Computed values

Within DFT-r2SCAN, the orthorhombic HfNb<sub>2</sub>Mo (103) surface in Immm is found to have a surface formation energy of 2.48 J/m².
double perovskite Ba<sub>2</sub>ZnMoO<sub>6</sub> was studied in DFT-HSE06, where its calculated lowest direct bandgap equals 3.67 eV.
Within r2SCAN+rVV10, monoclinic BaHf(PO<sub>4</sub>)<sub>2</sub> in C2/m is found to have a ΔE<sub>f</sub> of -3.14 eV per atom.
When LiBr (NaCl structure, Fm-3m) is measured, the band gap is 7.6 eV. wurtzite LiBr was studied in DFT-HSE06, where its calculated E<sub>g</sub> equals 6.15 eV.
Within G0W0@r2SCAN, V2PdC in P63/mmc (start: r²SCAN) is found to have a quasiparticle renormalization factor Z at E<sub>F</sub> from G₀W₀ on top of r²SCAN of 0.66, a Fermi-level band narrowing in r2SCAN-based single-shot GW of 0.00 % and a r2SCAN+G0W0 occupied QP bandwidth of 7.49 eV.
Within DFT-HSE06, orthorhombic Ge<sub>3</sub>Se<sub>4</sub> in P2<sub>1</sub>2<sub>1</sub>2<sub>1</sub> is found to have a calculated lowest direct bandgap of 1.21 eV and a calculated SOC-corrected band gap of 1.03 eV.
In the lab, SrSi6N8 (Imm2) shows a volume of 11.64 Å³/atom (diffraction). Within r2SCAN+rVV10, orthorhombic SrSi<sub>6</sub>N<sub>8</sub> in Imm2 is found to have a volume per atom of 11.7 Å³/atom.
Experiment gives YN (Fm-3m) a formation enthalpy of -301 kJ/mol (298 K) and a cohesive energy of 1197 kJ/mol (heats of formation). rock-salt YN was studied in the RPA on formation and cohesion (on r2SCAN's orbitals), where its RPA-calculated E<sub>form</sub> equals -1.92 eV per atom and its RPA cohesive energy equals 6.44 eV per atom.
Experiment gives Na3PS4 (P-421c) a volume of 21.44 Å³/atom (300 K, diffraction). Within r2SCAN+rVV10, alpha-Na<sub>3</sub>PS<sub>4</sub> is found to have a volume per atom of 20.8 Å³/atom.
Within DFT-HSE06, triclinic Hf<sub>7</sub>SiO<sub>16</sub> in P1 is found to have a volume per atom of 11.2 Å³/atom.
Within r2SCAN+rVV10, monoclinic LiNd<sub>2</sub>RuO<sub>6</sub> in P2<sub>1</sub>/c (remark: 4f levels left out) is found to have a calculated E<sub>g</sub> of 1.28 eV.
The (411) surface of PdAg4Au4 in I4/mmm was studied in DFT-r2SCAN, where its work function Φ equals 4.63 eV.
Bi3SbS6 in P21/m was studied in r2SCAN+rVV10, where its ΔE<sub>f</sub> equals -0.39 eV per atom.
Within DFT-r2SCAN, the monoclinic Cd<sub>2</sub>Sn<sub>2</sub>As<sub>3</sub>N (001) surface in C2 is found to have an ionization potential (IP) of 5.06 eV.
monoclinic ScV<sub>2</sub>O<sub>6</sub> in Cm (start: HSE06) was studied in DFT (HSE06), where its E<sub>g</sub> (HSE06 starting point for G₀W₀) equals 2.40 eV.
Within DFT-r2SCAN, tetragonal Fe<sub>3</sub>B<sub>2</sub> in P4/mbm is found to have a density of 7.12 g/cm³, a formation energy ΔE<sub>cp</sub> relative to the most competing phases of -4 meV/atom, an energy of cohesion of 5.52 eV per atom and a density of states at the Fermi level of 0.43 per eV per atom.
Within DFT-HSE06, orthorhombic La<sub>2</sub>Te<sub>2</sub>S in Pnma is found to have a calculated E<sub>g</sub> of 0.71 eV.
Within DFT-r2SCAN, L12 Fe<sub>3</sub>Ni is found to have a calculated E<sub>g</sub> of 0.00 eV.
Experiment gives Hg3S2Cl2 (I213) an optical gap of 3.2 eV. Within DFT-HSE06, alpha-Hg<sub>3</sub>S<sub>2</sub>Cl<sub>2</sub> is found to have a calculated lowest direct bandgap of 3.15 eV and a calculated SOC-corrected band gap of 3.12 eV.
hexagonal ScAlCO in P6<sub>3</sub>mc was studied in DFT-HSE06, where its Heyd–Scuseria–Ernzerhof (HSE06) bulk modulus B equals 187 GPa, its shear modulus (HSE06) equals 130 GPa and its HSE06 Young's modulus equals 317 GPa.
Within DFT-r2SCAN, rhombohedral TiVO<sub>3</sub> in R3c is found to have a total magnetic moment per atom of 0.00 μB/atom.
Experimentally, Sr2Nb2O7 (Cmc21) has an optical gap of 3.87 eV (at an unstated temperature, by diffuse reflectance, on a powder). monoclinic Sr<sub>2</sub>Nb<sub>2</sub>O<sub>7</sub> in P2<sub>1</sub> was studied in DFT-HSE06, where its calculated lowest direct bandgap equals 4.30 eV.
trigonal ordered CdSe<sub>0.8</sub>S<sub>0.2</sub> in P3m1 was studied in r2SCAN+rVV10, where its compression modulus equals 55 GPa.
Within DFT-HSE06, monoclinic HfVO<sub>4</sub> in P2/c is found to have a calculated lowest direct bandgap of 2.93 eV, a density of 7.95 g/cm³ and a formation energy ΔE<sub>cp</sub> relative to the most competing phases of 22 meV/atom.
monoclinic Co<sub>2</sub>PS<sub>3</sub> in P2<sub>1</sub> was studied in r2SCAN+DMFT at 600 K with a fixed double counting, paramagnetic, where its DMFT gap in the paramagnetic phase equals 0.0 eV, its highest DMFT-calculated instantaneous local moment along the quantization axis equals 1.39 μ_B and its largest long-time local moment (z component, paramagnetic DMFT) equals 0.59 μ_B.
the rhombohedral GaNb<sub>4</sub>Te<sub>4</sub>Se<sub>4</sub> (01-12) surface in R3m was studied in r2SCAN+rVV10, where its surface formation energy equals 0.50 J/m².
Within DD-r2SCANH with spin-orbit coupling, Ruddlesden-Popper Sr<sub>2</sub>TiO<sub>4</sub> in I4/mmm is found to have a DD-r2SCANH minimum direct gap minus fundamental gap of 0.16 eV.
Within DFT-r2SCAN, orthorhombic Zr<sub>2</sub>NbC<sub>3</sub> in Immm is found to have a volume per atom of 12.4 Å³/atom.
monoclinic GaSe<sub>2</sub> in P2<sub>1</sub>/c was studied in r2SCAN+rVV10, where its compression modulus equals 20 GPa.
Al4GeO8 in C2/m was studied in DFT-HSE06, where its calculated lowest direct bandgap equals 6.01 eV and its calculated SOC-corrected band gap equals 5.95 eV.
tetragonal Ti<sub>8</sub>RhCu<sub>3</sub> in P4/mmm was studied in DFT-r2SCAN, where its modulus of rigidity equals 66 GPa and its modulus of elasticity in tension equals 171 GPa.
Experiment gives ZnMn2O4 (I41/amd) a band gap of 1.7 eV (spinel, p-type). tetragonal ZnMn<sub>2</sub>O<sub>4</sub> in I4<sub>1</sub>/amd was studied in PBEsol+DMFT at 600 K, paramagnetic, where its highest DMFT-calculated instantaneous local moment along the quantization axis equals 3.97 μ_B, its largest long-time local moment (z component, paramagnetic DMFT) equals 3.90 μ_B and its DMFT band gap in the paramagnetic phase equals 2.08 eV.